Calculated properties

TiTa3Si2 (Fmm2) / PET-OMat-S (machine-learned potential) (remark: without LO-TO splitting) / ω_max(Γ): 423 cm^-1
In3Pt2 (C2/m) / MACE-MPA-0 (machine-learned potential) / maximum zone-centre phonon frequency ω_max of the modelled cell: 173.6 cm^-1
Zn8SeTe7 (P-4m2) / GGA-PBEsol / lowest Γ-point phonon frequency excluding acoustic modes (imaginary reported as negative): 47.95 cm^-1
LaLiO2 (P6_3/mmc) / LDA / computed band gap: 3.06 eV
L12 CoPt3 / TM / electronic density of states near the Fermi level (within about 0.2 eV): 0.861 states/eV per atom / average band velocity magnitude at E_F: 3.772 10⁵ m/s / spin polarization near the Fermi level: -15.33 % / maximum spin magnetic moment on a single atom: 2.087 μB [measured: ordered moment = 1.64 μB (Cu3Au type, for Co, atomically ordered)]
YWO4 (Cmmm) / r²SCAN / ΔE_f: -2.85 eV atom⁻¹
Ta2ZrMoP4 (Pmm2), fixed Ta2NbMoP4 cell / rMS-RPBEl / electronic density of states near the Fermi level (within about 0.2 eV): 0.247 states/eV per atom
Pd2PtAl3 (P4/mmm) / GGA-PBEsol / basal-plane ρλ: 8.636 10⁻¹⁶ Ω m² / product of resistivity and electron mean free path along the c direction: 10.58 10⁻¹⁶ Ω m² / ν_VRH: 0.366
A15 Mo3Si (Pm-3n) / r²SCAN (remark: doubtful) / electronic density of states near the Fermi level (within about 0.2 eV): 0.402 states/eV per atom
Pb2C (I-4m2) / GGA-PBEsol / average volume per atom: 24.4 Å³ per atom
AlB2-type YSi2, +2.4% shear, axes [0001] and [1-100] / vdW-DF-cx / computed band gap: 0.00 eV [measured: unstrained YSi2 (phase not stated): band gap = 0 eV (metallic, no gap)]
ilmenite NaNbO3 / r2SCAN+D3(BJ) / static ε_r: 13.8 [measured: NaNbO3 (perovskite, Pbcm): static permittivity = 350]
Ga4AlP2As3 (R3m) / r²SCAN / lowest Γ-point phonon frequency excluding acoustic modes (imaginary reported as negative): 48.66 cm^-1 / directionally averaged lattice thermal conductivity κ_L at 300 K: 32.66 W m-1 K-1 / κ_ph(300 K) perpendicular to the c axis: 37.89 W m-1 K-1 / mean κ_lat of the monoisotopic crystal at T = 300 K: 33.34 W m-1 K-1
Sn3Ge11 (R3m) / r²SCAN / lattice constant a: 4.157 Å / cell length c: 71.33 Å / ρ_calc: 5.390 g/cc / ⟨d_NN⟩: 2.506 Å
K2AuP (Cmcm) / PBEsol+D3(BJ) / average volume per atom: 25.3 Å³ per atom [measured: volume = 27.90 Å³/atom (diffraction)]
MgCdSTe (Pmm2), -3% biaxial strain in the (001) plane / GGA-PBEsol / average volume per atom: 27.8 Å³ per atom